Simulation summary

Crystal & Space group & Method & Theoretical energy band gap [eV] & experiment \\
\hline
NaTl$_8$YTe$_6$ & I4/m & HSE06 hybrid DFT & 0.7 & - \\
Ca(SCN)$_2$ & C2/c & r2SCAN+rVV10 & 3.8 & - \\
Sc$_4$N$_3$H$_3$ & P$\bar{3}$m1 & r2SCAN meta-GGA & 0.5 & - \\
Cd$_3$BeTe$_4$ & P$\bar{4}$3m & HSE06 hybrid DFT & 2.1 & - \\
Pb2HfO6 & Pbcn & HSE06 hybrid DFT & 2.1 & - \\
Sr$_3$Mn$_2$O$_8$ & R$\bar{3}$m & r2SCAN meta-GGA & 2.0 & - \\
B1 SrTe & - & HSE06 hybrid DFT & 2.5 & smallest direct gap = 3.6 eV (optical spectroscopy) \\
Fe$_2$Ti$_3$O$_8$ & P4$_3$2$_1$2 & r2SCAN+U & 1.8 & - \\
Cu$_7$HgTeI$_7$ & R3m & HSE06 hybrid DFT & 1.2 & - \\
Ca$_3$MgTe$_4$ & Cmmm & r2SCAN meta-GGA & 2.1 & - \\
Mg$_{26}$Cd$_9$SnTe$_{36}$ & P$\bar{4}$m2 & HSEsol & 1.6 & - \\
N$_2$S$_3$O$_2$ & C2/c & HSE06 hybrid DFT & 2.1 & - \\
AgSc31Se32S16 & P1 & r2SCANh & 0.6 & - \\
CuIn$_4$Nb$_5$O$_{20}$ & P$\bar{1}$ & r2SCAN meta-GGA & 1.0 & - \\
LuAlO$_3$ & R3c & G0W0 with spin-orbit coupling & 7.9 & - \\
Pb$_2$LuTaO$_6$ & P2$_1$/c & G0W0 with spin-orbit coupling & 3.9 & - \\
Cd$_4$SeS$_3$ & I4/mmm & DD-RSH-CAM with spin-orbit coupling & 1.1 & - \\
ZnBeSe$_2$ & P$\bar{4}$m2 & HSE06 hybrid DFT & 3.5 & - \\
Y$_2$InN & Cmcm & r2SCAN meta-GGA & 0.0 & - \\
In15GaN16 & I-43m & HSE06 hybrid DFT & 0.6 & - \\
Sr$_9$Bi$_4$O$_3$ & I4mm & r2SCAN meta-GGA & 0.9 & - \\
Be$_3$TeSe$_2$ & Cmc2$_1$ & HSE06 hybrid DFT & 3.6 & - \\
Li$_7$Ag$_2$As$_3$ & P6$_3$/mcm & HSE06 hybrid DFT & 0.2 & - \\
MgVO$_2$ & R$\bar{3}$m & r2SCAN meta-GGA & 2.0 & - \\
HgBe$_2$Te$_3$ & Cmc2$_1$ & HSE06 with spin-orbit coupling & 1.6 & - \\
Sc$_2$TaSn$_2$N$_2$ & P$\bar{6}$m2 & r2SCAN meta-GGA & 0.0 & - \\
Bi2B3Br3 & P1 & HSE06 hybrid DFT & 2.1 & - \\
Ta$_3$NbRe$_4$ & I4/mmm & r2SCAN meta-GGA & 0.0 & - \\
CaNiIr & Imma & DFT (PBEsol) & 0.0 & - \\
(NO)$_2$(S$_2$O$_7$) & C2/c & evGW0 & 5.0 & - \\
Ca2Sc8Pt9 & R-3m & r2SCAN meta-GGA & 0.0 & - \\
Zr2Fe2GeSi & Pmc21 & r2SCAN meta-GGA & 0.0 & - \\